Calculated properties

Q: What does optB86b-vdW give for A15 Cr3Ga?
A: The lattice constant a is 4.560 Å.
Experiment gives Cr3Ga (Pm-3n) a = 4.65 Å (A15).

Task: estimate the DFT-HSE06 result for colquiriite LiCaAlF6.
Answer: lattice constant a 5.018 Å and lattice constant c 9.689 Å
In the lab, LiCaAlF6 (P-31c) shows a = 5.008, c = 9.643 Å.

Q: What does optB88-vdW give for LuCoC2 (Amm2, orthorhombic)?
A: The lattice constant a is 3.435 Å, the lattice constant b is 4.470 Å and the lattice constant c is 5.958 Å.
Experiment gives LuCoC2 (Amm2) a = 3.421, b = 4.488, c = 5.989 Å (295 K, powder X-ray diffraction, on the paper's own axes).

Task: estimate the PBE0 result for Fe2As (P4/nmm).
Answer: lattice constant a 3.742 Å and lattice constant c 6.129 Å
When Fe2As (P4/nmm) is measured, a = 3.63, c = 5.98 Å (C38).

Task: estimate the PBE+D3 result for Cr2(SO4)3 (R-3, rhombohedral) (remark: D3 may have made this false).
Answer: lattice constant a 8.239 Å and lattice constant c 22.275 Å
In the lab, it shows a = 8.124, c = 21.944 Å (diffraction).

Task: estimate the rev-vdW-DF2 result for orthorhombic CuFe2S3.
Answer: lattice constant a 6.203 Å, lattice constant b 10.850 Å and lattice constant c 6.276 Å
As measured, it has a = 6.459, b = 11.104, c = 6.22 Å (orthorhombic cubanite, single crystal, 300 K, Pcmn setting, single-crystal X-ray diffraction, on the paper's own axes).

Q: What does HSEsol give for Nb5Ge3 (I4/mcm, tetragonal)?
A: The lattice constant a is 10.091 Å and the lattice constant c is 5.075 Å.
In experiments on it, a = 10.165, c = 5.135 Å (tetragonal, X-ray diffraction).

Task: estimate the BEEF-vdW result for Cr5Ge3 (I4/mcm, tetragonal).
Answer: lattice constant a 9.463 Å and lattice constant c 4.790 Å
When it is measured, a = 9.427, c = 4.786 Å (D8m).

Task: estimate the HSEsol result for TmPt2 (Fd-3m).
Answer: lattice constant a 7.517 Å
Measurements on TmPt2 (Fd-3m) find a = 7.556 Å (MgCu2 type (C15)).

Task: estimate the r2SCAN+D3 result for Bi2ZnB2O7 (Pba2, orthorhombic).
Answer: lattice constant a 10.789 Å, lattice constant b 10.947 Å and lattice constant c 4.892 Å
When Bi2ZnB2O7 (Pba2) is measured, a = 10.823, b = 11.016, c = 4.884 Å (293 K, diffraction, on the paper's own axes).

Q: What does PBE+D3 give for C15 ZrMo2?
A: The lattice constant a is 7.536 Å.
Experimentally, it has a = 7.53 Å (MgCu2 type, 68 wt% Mo alloy annealed at 1350 C for 150 h).

Task: estimate the vdW-DF3-opt2 result for chalcopyrite ZnGeP2.
Answer: lattice constant a 5.464 Å and lattice constant c 10.772 Å
Experimentally, it has a = 5.465 Å.